sodium chromium oxide (NaCrO2) in C2/m, no. 12; DFT-PBEsol; unit-cell edge length a 5.045 angstrom; b 2.981 angstrom; lattice constant c 5.593 angstrom
PtZr3S4Te4 in Pm, no. 6, bromine dopant on a sulfur site (site 1 of 4), 1/8 substitution; r²SCAN+D3(BJ); unit-cell edge length a 6.504 angstrom; b 3.805 angstrom; lattice constant c 12.87 angstrom; average nearest-neighbor distance at the 3-coordinate dopant site 2.992 angstrom; relative change in volume per atom 1.472 %
Pb3ZrTi2O9 in Cm; DFT-PBEsol; unit-cell edge length a 10.11 angstrom; b 5.600 angstrom; lattice constant c 6.974 angstrom
orthorhombic calcium titanium trioxide; DFT-PBEsol; unit-cell edge length a 5.440 angstrom; b 7.595 angstrom; lattice constant c 5.338 angstrom; theoretical density 4.094 g/cm3; avg. NN distance r_NN 2.025 angstrom; shortest interatomic contact 1.948 angstrom; vs experiment: a = 3.8 Å (perovskite, pseudocubic cell, true symmetry lower, on the paper's own axes), density 4.05 g/cm³ (perovskite, synthetic)
Sc2Sb2Se4TeS, sheet; DFT-PBEsol; unit-cell edge length a 3.931 angstrom; avg. NN distance r_NN 2.687 angstrom; out-of-plane distance between the outermost atoms 6.798 angstrom; average bond length from Te to its 3 closest atoms 2.812 angstrom; average bond length from S to its 3 closest atoms 2.478 angstrom
alpha-caesium chloride in Pm-3m, no. 221; DFT-PBEsol; unit-cell edge length a 4.071 angstrom; theoretical density 4.144 g/cm3; avg. NN distance r_NN 3.525 angstrom; average bond length from Cl to its 8 closest atoms 3.525 angstrom; vs experiment: a = 4.11 Å (CsCl type, form stable below 445 C), density 3.988 g/cm³ (CsCl type)
CrB-type calcium monosilicide in Cmcm, no. 63; DFT-PBEsol; unit-cell edge length a 4.479 angstrom; b 10.66 angstrom; lattice constant c 3.865 angstrom; vs experiment: a = 4.59, b = 10.795, c = 3.91 Å (diffraction, on the paper's own axes)
ZnPb2O3 in P4mm, no. 99, indium dopant on a lead site (site 3 of 4), 25% In doping; rev-vdW-DF2; unit-cell edge length a 4.000 angstrom; lattice constant c 13.31 angstrom; average nearest-neighbor distance at the 4-coordinate dopant site 2.237 angstrom; relative change in volume per atom -1.099 %
zirconium pentatelluride (ZrTe5) in Cmcm, no. 63; PBE+D3(BJ); unit-cell edge length a 3.976 angstrom; b 14.32 angstrom; lattice constant c 13.53 angstrom; theoretical density 6.288 g/cm3; avg. NN distance r_NN 2.899 angstrom; mean interlayer spacing ⟨d⟩ 7.159 angstrom; vs experiment: a = 3.987, b = 14.53, c = 13.724 Å (on the paper's own axes), density 6.102 g/cm³ (X-ray lattice constants)
CeFe2Si2 in I4/mmm; DFT (LDA); unit-cell edge length a 3.945 angstrom; lattice constant c 9.335 angstrom; theoretical density 7.040 g/cm3; avg. NN distance r_NN 2.403 angstrom; shortest interatomic contact 2.240 angstrom; vs experiment: a = 3.991, c = 9.881 Å (CeAl2Ga2 type, X-ray diffraction)
B20 cobalt monosilicide in P2_13, no. 198, aluminum dopant on a silicon site, 1/16 substitution; DFT-PBE; unit-cell edge length a 4.439 angstrom; average nearest-neighbor distance at the 13-coordinate dopant site 2.569 angstrom; relative change in volume per atom 0.670 %
beta-tungsten silicide; DFT-r2SCAN; unit-cell edge length a 4.581 angstrom; lattice constant c 6.612 angstrom; vs experiment: a = 4.61, c = 6.415 Å (hexagonal C40, metastable phase)